Calculated properties

bcc molybdenum ((110) biaxial strain, ε = -0.8%) was studied in DFT (PBEsol), where its electron-phonon coupling constant λ equals 0.424 and its 300 K electron mean free path equals 12.98 nm. In the lab, unstrained Mo (Im-3m) shows an electron–phonon coupling constant of 0.41 (by McMillan's formula, inverted McMillan formula from Tc and the Debye temperature). CsMgAuSe2 (Cmme) was studied in DFT (PBEsol), where its min. optical phonon freq. at Γ (imag. as negative) equals 29.11 1/cm, its relative permittivity ε_r (electronic contribution, averaged over directions) equals 5.439 and its long-wavelength index of refraction (isotropic average) equals 2.332. CuSnTe2 (R-3m) was studied in WC, where its calculated E_g equals 0.00 eV. Li2InGaSe4 (I-4) (+1% uniaxial strain along [001]) was studied in r2SCAN meta-GGA, where its energy relative to the unstrained structure equals 0.206 meV per atom and its stress along the uniaxial loading direction (positive for tension) equals 0.270 GPa. Mg5ZnO6 (P4/mmm) (at 4.5 GPa) was studied in HSE06 hybrid DFT, where its calculated minimum vertical band gap equals 5.771 eV. Ca2N2H (C2/c) was studied in PET-OMat-S (machine-learned potential), where its frequency of the highest optical mode at Γ in the computed cell equals 1260 1/cm. TiSn3C4 (P3m1) was studied in PET-MAD-S 1.6 (machine-learned potential), where its G_VRH equals 74.59 GPa, its Hill Young's modulus E_H equals 191.1 GPa, its elastic stiffness coefficient c11 equals 264.3 GPa, its elastic stiffness coefficient c12 equals 105.3 GPa, its elastic stiffness coefficient c13 equals 75.11 GPa and its elastic stiffness coefficient c33 equals 270.2 GPa. Co3NiTe8 (R-3) was studied in vdW-DF-cx, where its DOS near E_F (about ±0.4 eV) equals 0.698 states/eV per atom. Within HSE06 hybrid DFT, VSe (vanadium monoselenide) (P63/mmc) ((0001)-plane biaxial strain: -2.4%, cell clamped out of plane) (remark: not the ground state) is found to have a min. optical phonon freq. at Γ (imag. as negative) of 167.7 1/cm. Within r2SCAN meta-GGA, Ti2Ni2Pd (C2/m) (remark: doubtful: it relaxed to a cell whose proportions differ from the given one's by over 8%) is found to have a volume per atom of 13.5 Å^3/atom. Within rev-vdW-DF2, InSCl (P3m1) is found to have a calculated E_g of 1.74 eV. Within PBEsol0, Mg2SnPbPAs3 (P1) is found to have a calculated E_g of 1.43 eV.